DFT results

B3 AlSb
functional: PBE
volume: 30.3 Å³/atom
measured: volume 28.86 Å³/atom (diffraction)

SrPt2 (Fd-3m), Y substituting for Sr, 1 in 8
functional: PET-OMat-S (machine-learned potential)
substitution energy: -0.49 eV

ordered In0.25Ga0.25Al0.5N (P3m1), (11-20) facet, d_slab = 8.1 Å
functional: PBE
mean distance to the nearest neighbour: 1.905 Å
distance between the film's outermost nuclei: 7.153 Å
shortest distance between two atoms: 1.780 Å

CuO2Sn (P4mm)
functional: LDA
mean Fermi velocity: 3.331 10⁵ m/s

ordered ScTa0.5Nb0.5O4 (Immm), (001) facet, d_slab = 6.8 Å
functional: r2SCAN
electron affinity: 3.87 eV

CsCl-type LiAg (Pm-3m), (110) surface, 6.7 Å film
functional: revPBE
work function: 3.28 eV

AlInS3 (R32)
functional: PBE
computed widest gap near the Fermi level: 1.286 eV
computed gap between filled and empty levels: 1.286 eV

NNaO2 (Imm2), (010) facet, d_slab = 10.8 Å
functional: MS2
ionization energy: 6.60 eV

rock-salt CaSe (Fm-3m), (110) surface, 8.4 Å film
functional: LDA
remark: doubtful: it includes the strain energy of another functional's geometry
surface energy: 0.95 J/m2

InPS4 (I-4), neutral S interstitial, 30-atom cell
functional: PBE
computed widest gap near the Fermi level: 1.973 eV
computed gap between filled and empty levels: 1.973 eV
measured: undoped InPS4 (I-4): band gap 3.44 eV

hexagonal diamond Sn, (0001) facet, 11.3-Å-thick slab passivated with hydrogen
functional: PBE
work function: 4.46 eV

CoNiRu (P21/m), (100) facet, d_slab = 8.7 Å
functional: r2SCAN+rVV10
density of states within about 0.2 eV of the Fermi level: 1.120 states/eV per atom
spin polarisation near the Fermi level: -26.51 %
largest spin moment on one atom: 2.031 μB

stishovite (SiO2) (P42/mnm), (110) surface, 11.8 Å film
functional: LDA
electron affinity: 4.46 eV
measured: SiO2 (amorphous): electron affinity 0.9 eV (298 K)

LiNbO3-type NiO3Ti
functional: optB88-vdW
remark: not the ground state
largest spin moment on one atom: 1.509 μB
measured: NiO3Ti (ilmenite, R-3): ordered moment 2.25 μB (for Ni)

In5AlN6 (P3m1), neutral N vacancy (site 4 of 6), 36-atom cell, from the pure elements
functional: MACE-MPA-0 (machine-learned potential)
formation energy: 1.94 eV

Cs2I6Sn (Fm-3m), neutral interstitial Cs, 36-atom cell, chemical potentials of the pure elements
functional: vdW-DF-cx
remark: doubtful: it includes the strain energy of another functional's geometry
formation energy: -2.62 eV